MgZrO3 in P4mm
functional: r2SCAN
theoretical Eg: 2.87 eV

Sc2O3 in R3m, ε_[1-100] = -1%, uniaxial
functional: GLLB-SC
theoretical Eg: 5.94 eV
measured: unstrained Sc2O3 (Ia-3): band gap 5.7 eV

cubic SrSnO3
functional: PBEsol0
theoretical Eg: 3.32 eV
measured: SrSnO3 (Pnma): band gap 4.0 eV (approximate value)

CoVO4 in Cmmm, biaxially strained by +0.5% in the (010) plane
functional: PBEsol
theoretical Eg: 0.00 eV

B3P2As in I-4m2
functional: r2SCAN
theoretical Eg: 1.26 eV

Nb5MoN6 in P-6m2, (0001) plane strained biaxially by -3%, remaining dimensions unchanged
functional: LDA
theoretical Eg: 0.00 eV

Pb2MgBr6 in P-3m1, in the Ba2MgBr6 lattice
functional: HSE06@PBE
theoretical Eg: 3.79 eV

WMoSe4 in P-6m2
functional: rVV10
theoretical Eg: 0.83 eV
measured: Mo0.5W0.5Se2 (monolayer, P63/mmc): optical gap 1.63 eV (monolayer, 12 K, photoluminescence)

BaCaAu2Si2 in Pmm2
functional: PBE
theoretical Eg: 0.00 eV

BiSbTe3 in C2/m
functional: r2SCAN+D3(BJ)
theoretical Eg: 0.35 eV

VIr2NiSi4 in P4/mmm
functional: PBE
theoretical Eg: 0.00 eV

rutile-type RuO2, under 4.5 GPa pressure
functional: r2SCAN
theoretical Eg: 0.00 eV
measured: RuO2 (P42/mnm) at ambient pressure: band gap 0 eV (a metal, no gap)

CdZnS2 in P3m1, -0.75% uniaxial strain along [1-100]
functional: HSE06@PBE
theoretical Eg: 2.25 eV

CdZn2S3 in I-4m2, +1% biaxial strain in the (001) plane
functional: PBE+D3(BJ)
theoretical Eg: 1.60 eV

NaMnO2 in P-1
functional: PBE
theoretical Eg: 1.61 eV

Ga4PAs2Sb in I-42m
functional: PBE
theoretical Eg: 0.24 eV